ordered Cd0.5Zn0.5S0.5Se0.5 (space group P3m1) (uniaxial [0001] strain of -1.2%) was studied in LDA, where its volume per atom equals 22.8 Å³ per atom.
Within PBE, NbMoN2 (space group P3m1) is found to have a volume per atom of 12.7 Å³ per atom.
Si7C (space group P-43m) was studied in GFN1-xTB (tight binding), where its volume per atom equals 18.9 Å³ per atom.
WHfTe4 (space group P3m1) (under 4 GPa pressure) was studied in rev-vdW-DF2, where its volume per atom equals 25.4 Å³ per atom.
Within PBEsol, TiHfO4 (space group Cmmm) (+1.6% biaxial strain in the (001) plane) is found to have a volume per atom of 11.6 Å³ per atom.
Within PBEsol, W2Rh2C (space group R-3m) is found to have a volume per atom of 12.8 Å³ per atom.
Within SevenNet-0 (machine-learned potential), ZrWN2 (space group P-6m2) (under 4 GPa pressure) is found to have a volume per atom of 10.4 Å³ per atom.
Within GFN1-xTB (tight binding), In3BP4 (space group P-43m) (at 1.5 GPa) is found to have a volume per atom of 22.0 Å³ per atom.
Nb2C (space group P-3m1) (under 3 GPa pressure) was studied in LAK, where its volume per atom equals 14.3 Å³ per atom.
In the lab, CaMnP2O7 (P-1) shows a volume of 11.81 Å³/atom (diffraction). CaMnP2O7 (space group P-1) was studied in PBE+U, where its volume per atom equals 12.4 Å³ per atom.
Within PBE, CSi5 (space group P3m1) is found to have a volume per atom of 17.0 Å³ per atom.
Within rev-vdW-DF2, GePb2C2 (space group R3m) is found to have a volume per atom of 18.7 Å³ per atom.